DFT results

At the GW (G₀W₀@LDA) level, PbCl₂ in P4₂/mnm shows a theoretical band gap of 4.65 eV. Experimentally, PbCl2 (orthorhombic, Pnma) has a band gap of 4.86 eV (5 K, from n=1 and n=2 excitons, assumed hydrogenic, exciton series). According to HSEsol, 2H-AlN (external pressure of 9 GPa) has a theoretical band gap of 5.73 eV. In experiments on AlN (hexagonal, P63mc) at ambient pressure, the band gap is 6.28 eV (0 K). At the DFT-LDA level, Ca₂AsVO₆ in I4/m (cell parameters taken from Ca₂SbVO₆) (remark: doubtful: the gap is so narrow that the bands may be crossed or inverted) shows a theoretical band gap of 0.09 eV. At the GGA-PBE level, MnSn₂ in I4/mcm (+1% uniaxial deformation along [100]) shows a theoretical band gap of 0.00 eV. According to HSE06@PBE, Ba₃GeSe₄ in Pm3̄m (remark: doubtful: the k-mesh, or the interpolation on it, may be too coarse) has a theoretical band gap of 1.51 eV. According to PBE0, CuAu-I-type Ga₂AsSb has a theoretical band gap of 1.12 eV. When GaAs0.5Sb0.5 (alloy, F-43m) is measured, the band gap is 0.81 eV. At the HSE06@PBE level, GaAl₅P₆ in P3m1 shows a theoretical band gap of 2.26 eV. At the GGA-PBEsol level, CsPbBrCl₂ perovskite in P4/mmm (+1.5% uniaxial deformation along [001]) shows a theoretical band gap of 1.50 eV. Experiment gives unstrained CsPbBrCl2 (alloy, Pnma) a band gap of 2.88 eV. According to GGA-PBEsol, Ag₉InSnBi in Amm2 (ε = +1.5% along [100], all other strain components zero) has a theoretical band gap of 0.00 eV. At the DFT-LDA level, SnCSi6 in P-42m (-1.5% biaxial strain in the (001) plane, other dimensions held) shows a theoretical band gap of 0.00 eV. At the HSE level, Mg4SnSiO8 in P3m1 (on the lattice of Mg4GeSiO8) shows a theoretical band gap of 5.02 eV. At the r²SCAN level, Cs₂Pb₂Cl₃Br₃ in Pmm2 shows a theoretical band gap of 2.23 eV. In the lab, CsPbBr1.5Cl1.5 (alloy, Pnma) shows a band gap of 2.72 eV. According to HSE06@PBE, AlGaPAs in Pmc2₁ has a theoretical band gap of 1.80 eV. At the PBE0 level, CdZnS2 in P3m1 shows a theoretical band gap of 3.20 eV. According to GW (G₀W₀@PBE), SnSiO₄ in Cmmm has a theoretical band gap of 4.19 eV. At the DFT-LDA level, K2Na2OI2 in I4/mmm shows a theoretical band gap of 1.34 eV. According to revTPSS, CrNbO₄ in I4̄m2 has a theoretical band gap of 0.00 eV. In the lab, CrNbO4 (alloy, P42/mnm) shows a band gap of 2.39 eV (UV-vis diffuse reflectance). At the HSE06@PBE level, CO₂ in C2 ((001)-plane biaxial strain: -4.5%, cell clamped out of plane) shows a theoretical band gap of 10.24 eV. At the LAK level, Zr₅CN₄ in C2/m (+1.6% (100) biaxial strain) shows a theoretical band gap of 0.00 eV. At the PBE0 level, HfSiO₄ in C2 shows a theoretical band gap of 6.95 eV. When HfSiO4 (amorphous) is measured, the band gap is 6.0 eV. According to DFT-LDA, InGa₃Se₄ in P3m1 (cell parameters taken from InGa₃S₄) has a theoretical band gap of 0.62 eV. According to optB86b-vdW, Sn₂PbSi in P2₁/m has a theoretical band gap of 0.00 eV. According to GGA-PBE, Sc₂AlInN₄ in Imma (external pressure of 3 GPa) has a theoretical band gap of 0.68 eV. According to r2SCANh, MgZrO₃ in P4mm has a theoretical band gap of 3.48 eV. According to GLLB-SC, 10H-ZnS in P6₃mc has a theoretical band gap of 3.77 eV. Experimentally, ZnS (phase not stated) has a band gap of 3.7 eV (bulk). According to GGA-PBE, AuGaTe₂ in P4/nmm (-1.5% (001) biaxial strain) has a theoretical band gap of 0.00 eV. At the HSE level, PtSnTa₂Se₈ in P3m1 shows a theoretical band gap of 0.00 eV. At the r²SCAN level, NiCd3 in Pm-3m shows a theoretical band gap of 0.00 eV. According to PBE0, PbBrI in F4̄3m (external pressure of 4 GPa) has a theoretical band gap of 3.55 eV. According to r²SCAN, beta-Ge3N4 in P63/m (+1% biaxial strain in the (0001) plane) has a theoretical band gap of 2.37 eV. At the HSE level, LaBiFe2O6 in R3 (+0.8% biaxial strain in the (0001) plane) shows a theoretical band gap of 2.47 eV. Measurements on unstrained LaBiFe2O6 (orthorhombic perovskite, Pnma) find a band gap of 2.17 eV (ceramic, UV-Vis-NIR diffuse reflectance). At the r²SCAN level, YVAl₆ in Cmcm (Amm2 ordered phase, 100% dissimilar pairs) shows a theoretical band gap of 0.00 eV.